DFT results

DFT-PBEsol run on orthorhombic MnFeCo2 in Imm2, biaxially strained by +2.4% in the (001) plane (remark: doubtful) finished: E_strain = 14.30 meV per atom
rev-vdW-DF2 run on orthorhombic AuBiH4 in Cmmm, at p = 4 GPa finished: a = 6.342 Å, unit cell dimension b = 6.809 Å, unit cell dimension c = 3.288 Å, ρ_calc = 9.590 g cm⁻³, average distance from each atom to its closest neighbor = 1.873 Å, min. Au–1NN distance = 1.739 Å
DFT-PBEsol run on rhombohedral KTiPCl in R3m finished: V/N = 21.8 Å3/atom
DFT-PBEsol run on rhombohedral TiBiFe2O6 in R3 (remark: not the ground state) finished: total DOS at the Fermi energy = 0.720 states/eV per atom, spin polarization near EF = -100 %, largest atomic spin magnetic moment = 3.797 Bohr magnetons
GW (G0W0@PBE) run on cubic KTaO3 in Pm-3m finished: theoretical electronic band gap = 3.26 eV; vs expt.: band gap 3.6 eV (n-type)
MACE-MPA-0 (machine-learned potential) run on tetragonal Ba3Bi2O6 in I4/mmm finished: shear modulus (VRH average) = 34.48 GPa, Hill-averaged Young's modulus = 88.37 GPa, stiffness matrix element C11 = 143.3 GPa, stiffness matrix element C12 = 54.03 GPa, stiffness matrix element C13 = 28.50 GPa, stiffness matrix element C33 = 109.7 GPa
DFT-PBEsol run on Al6C5 in C2/m, on the lattice of Hf6C5 finished: theoretical electronic band gap = 0.00 eV
DFT-PBEsol run on rhombohedral ordered Ge2.5Si0.5N4 in R-3m finished: lowest Γ-point phonon frequency excluding acoustic modes (imaginary reported as negative) = 149.2 cm⁻¹, mean electronic dielectric constant ε∞ = 6.559
DFT-PBEsol run on Cd5HgS3Se3 in Cm, +3% biaxial strain in the (001) plane finished: distance from Se to its farthest first-shell neighbor = 2.665 Å, perpendicular strain ε⊥ along the (001) normal = -3.870 %
DFT-PBEsol run on orthorhombic MnCoNi2 in Pmmm, -3.6% axial strain along [100] at fixed cross-section (remark: doubtful) finished: E_strain = 17.82 meV per atom
DFT-PBEsol run on wurtzite ZnO, biaxially strained by +1.5% in the (0001) plane finished: a = 3.280 Å, unit cell dimension c = 5.133 Å, ρ_calc = 5.652 g cm⁻³, average distance from each atom to its closest neighbor = 1.980 Å, min. Zn–1NN distance = 1.980 Å, distance from Zn to its farthest first-shell neighbor = 1.987 Å; vs expt.: unstrained ZnO (hexagonal (6mm), P63mc): density 5.68 g/cm³ (single crystal); unstrained ZnO (hexagonal, P63mc): a = 3.249, c = 5.205 Å
PBE+D3(BJ) run on trigonal ordered In0.125Ga0.875Se in P3m1, (0001) plane strained biaxially by -4.5%, remaining dimensions unchanged finished: E_strain = 39.68 meV per atom, average in-plane stress (σxx + σyy)/2 (tensile > 0) = -6.196 GPa
DFT-PBEsol run on rhombohedral ordered CdSe0.5Te0.5 in R-3m, biaxially strained by -2.4% in the (0001) plane finished: perpendicular strain ε⊥ along the (0001) normal = 2.499 %
DFT-PBEsol run on tetragonal ordered PbSi1.5Ge2.5 in I-4m2 finished: E_f = 0.19 eV atom⁻¹
DFT-PBE run on Ni8GeSi7 in Cm finished: near-Fermi-level density of states (DOS, window half-width ≈ 0.4 eV) = 0.297 states/eV per atom
PET-MAD-S 1.6 (machine-learned potential) run on WC-type TaN finished: E_f = -1.34 eV atom⁻¹; vs expt.: TaN (phase not stated): formation enthalpy -58.2 kcal/mol, or -1.26 eV/atom (298 K)
DFT-PBEsol run on cubic NiSi2 in Fm-3m, at p = 8 GPa finished: near-Fermi-level density of states (DOS, window half-width ≈ 0.2 eV) = 0.292 states/eV per atom, mean Fermi velocity ⟨vF⟩ = 6.273 10⁵ m/s
DFT-PBE run on monoclinic Pb2BiPS6 in C2/m finished: V/N = 23.7 Å3/atom
PBE0 run on Th2N2BrCl in P21/m, -3% biaxial strain in the (001) plane finished: theoretical Eg^dir = 4.377 eV
DFT (LDA) run on bct Sn in I4/mmm finished: ρ_calc = 7.667 g cm⁻³, average distance from each atom to its closest neighbor = 3.247 Å, a = 3.491 Å, unit cell dimension c = 4.219 Å, average distance from the Sn site to its 12 nearest neighbors = 3.328 Å; vs expt.: a = 3.182, c = 5.831 Å (diffraction); Sn (body-centred tetragonal, I41/amd): density 7.28 g/cm³
CHGNet 0.3.0 (machine-learned potential) run on cubic PbF2 in Fm-3m finished: V/N = 18.0 Å3/atom; vs expt.: volume 17.46 Å³/atom (diffraction)
DFT-PBEsol run on TaNbRu6 in P4/mmm finished: E_f = -0.15 eV atom⁻¹
DFT (LDA) run on monoclinic VPtTe4 in C2/m finished: near-Fermi-level density of states (DOS, window half-width ≈ 0.2 eV) = 0.616 states/eV per atom, spin polarization near EF = 26.52 %, largest atomic spin magnetic moment = 1.265 Bohr magnetons
DFT-PBEsol run on AgHF2 in R-3m, on the lattice of NaHF2 (remark: doubtful) finished: static dielectric constant = 5.2